Compound	Symmetry	System	Theory	Remark	Result	expt.
BaSrCrSnO<sub>6</sub>	F-43m	(001) biaxial strain, ε = -3%	r2SCAN	-	volume 12.3 Å³ per atom	-
CdHg<sub>3</sub>MgSe<sub>5</sub>	R3m	pressure: 1.5 GPa	HSE06	-	calculated direct band gap 0.520 eV	-
Se2I	C2/m	-	r2SCAN+D3(BJ)	-	formation enthalpy -0.08 eV/atom	-
SmAg2Ge2	I4/mmm, no. 139	under biaxial strain of +2% in the (001) plane	PBEsol	-	volume 20.3 Å³ per atom	-
open-framework Si (Si24)	-	[001] axis strained uniaxially by -0.8%	LDA	-	effective mass of electrons 0.27 m0	unstrained Si (phase not stated): electron mass 0.19 m_e (lowest value of the anisotropic mass)
Y<sub>3</sub>Pd<sub>2</sub>Ga<sub>7</sub>	R-3m	-	MACE-MPA-0 (machine-learned potential)	-	wavenumber of the lowest-lying optical phonon at the Brillouin zone centre (negative if imaginary) 37.73 cm-1	-
VGeO4	I-4	-	r2SCAN	-	shear modulus (VRH average) 11.78 GPa; Young's modulus (Voigt–Reuss–Hill average) 29.15 GPa; stiffness matrix element C11 38.55 GPa; stiffness matrix element C12 -5.89 GPa; stiffness matrix element C13 15.78 GPa; stiffness matrix element C33 57.42 GPa	-
SrBi2S4	Cmcm	-	TPSS	doubtful: it includes the strain energy of another functional's geometry	formation enthalpy -0.93 eV/atom	-
Ba<sub>2</sub>IrO<sub>4</sub>	I4/mmm	-	r2SCAN	-	Debye temperature (elastic) 347.5 K	-
Ba3V2O8	R-3m	-	PBEsol	-	volume 15.5 Å³ per atom	volume 15.79 Å³/atom (diffraction)
Mn2CoInN	P4/mmm	+2% biaxial strain in the (001) plane	PBEsol	-	electronic DOS in a window of about ±0.2 eV centered on the Fermi energy 1.020 states/eV per atom; DOS spin polarization near E<sub>F</sub> -8.68 %; largest on-site spin moment 1.688 μ_B; average in-plane normal stress (+ tensile, − compressive) 7.345 GPa	-
In<sub>13</sub>C<sub>2</sub>	R-3m	-	PET-OMat-S (machine-learned potential)	-	bulk elastic modulus 36 GPa	-
CoPt2	I4/mmm	-1% biaxial strain in the (001) plane	PBEsol	doubtful	energy difference ΔE with respect to the unstrained lattice 3.683 meV per atom	-
Ca4Sn2S3O5	Pm	+0.5% biaxial strain in the (001) plane	HSE06	-	volume 17.6 Å³ per atom	-
YC	Cmcm	-	r2SCAN	-	electronic DOS in a window of about ±0.2 eV centered on the Fermi energy 0.405 states/eV per atom; avg. Fermi velocity v<sub>F</sub> 5.041 10⁵ m/s	-
MnFe<sub>2</sub>PtPd<sub>2</sub>	C2/m	-	LDA	-	electronic DOS in a window of about ±0.2 eV centered on the Fermi energy 0.811 states/eV per atom; DOS spin polarization near E<sub>F</sub> -22.63 %; largest on-site spin moment 3.457 μ_B	-
K<sub>2</sub>ZrTaO<sub>6</sub>	Fm-3m	-	LDA	-	polycrystalline Poisson's ratio ν (Hill average) 0.269; longitudinal sound speed in the polycrystalline material 7.439 km s⁻¹; shear sound speed (polycrystalline) 4.180 km s⁻¹; Debye temperature (elastic) 586.0 K	-
RuCo2Ni	Cm	+3% biaxial strain in the (010) plane	PBEsol	-	cell length a 8.535 Å; lattice constant b 2.468 Å; unit cell dimension c 4.474 Å; volumetric mass density 9.938 g/cm3; mean nearest-neighbour distance 2.468 Å; min. Co–1NN distance 2.468 Å	-
Ti<sub>4</sub>FeRh	P4/mmm	-	SevenNet-0 (machine-learned potential)	-	formation enthalpy -0.43 eV/atom	-
CoGe2	Cmce	+4.5% biaxial strain in the (100) plane, other dimensions held	r2SCAN	-	electronic DOS in a window of about ±0.4 eV centered on the Fermi energy 0.504 states/eV per atom; energy difference ΔE with respect to the unstrained lattice 53.12 meV per atom; average in-plane normal stress (+ tensile, − compressive) 12.12 GPa	-
La2Pd4Al3Si	P-4m2	-	rMS-RPBEl	-	calculated bandgap 0.00 eV	-
Ni2BiSbAs2	P21	on the lattice of Pt2BiSbAs2	PBEsol	-	electronic DOS in a window of about ±0.4 eV centered on the Fermi energy 0.542 states/eV per atom	-
Mn<sub>3</sub>FeAl<sub>4</sub>	P4/mmm	-	PBEsol	-	magnetic moment per atom 0.75 μB per atom	-
CrBiS<sub>2</sub>	C2/m	-	PBEsol	doubtful: it relaxed to a cell whose proportions differ from the given one's by over 8%	electronic DOS in a window of about ±0.4 eV centered on the Fermi energy 0.242 states/eV per atom; largest normal-mode wavenumber at the simulation cell's Brillouin-zone center 337.6 cm-1; largest on-site spin moment 2.673 μ_B	-
Ga<sub>3</sub>B<sub>3</sub>As<sub>4</sub>Bi<sub>2</sub>	P3m1	-	PBEsol	-	volume 20.5 Å³ per atom	-
CsRb<sub>2</sub>RhO<sub>4</sub>	I-4m2	-	PBEsol	-	volume 20.1 Å³ per atom	-
C<sub>6</sub>H<sub>8</sub>Tl<sub>2</sub>O<sub>4</sub>	P-1	-	TM	doubtful	hole effective mass (harmonic mean over directions) 2.119 m0	-
TaCo<sub>2</sub>	Fd-3m	(001) biaxial strain, ε = -1.5%	PET-OMat-S (machine-learned potential)	-	volume 12.4 Å³ per atom	unstrained TaCo2 (Fd-3m): volume 12.59 Å³/atom (diffraction)
B19 VPt	-	[100] axis strained uniaxially by +3.6%	PBEsol	doubtful: the average over energy may be far from the value at the Fermi level itself, and can even change the other way	electronic DOS in a window of about ±0.2 eV centered on the Fermi energy 1.017 states/eV per atom	-
AgGaCl<sub>4</sub>	P-1	-	rev-vdW-DF2	-	volume 26.7 Å³ per atom	-
CsKSnF6	P312	-	SevenNet-l3i5 (machine-learned potential)	-	formation enthalpy -2.80 eV/atom	-
C<sub>4</sub>H<sub>12</sub>F<sub>4</sub>O<sub>2</sub>Se<sub>2</sub>Sn<sub>2</sub>	P-1	pressure: 2 GPa	rVV10	-	wavenumber of the lowest-lying optical phonon at the Brillouin zone centre (negative if imaginary) 61.32 cm-1	-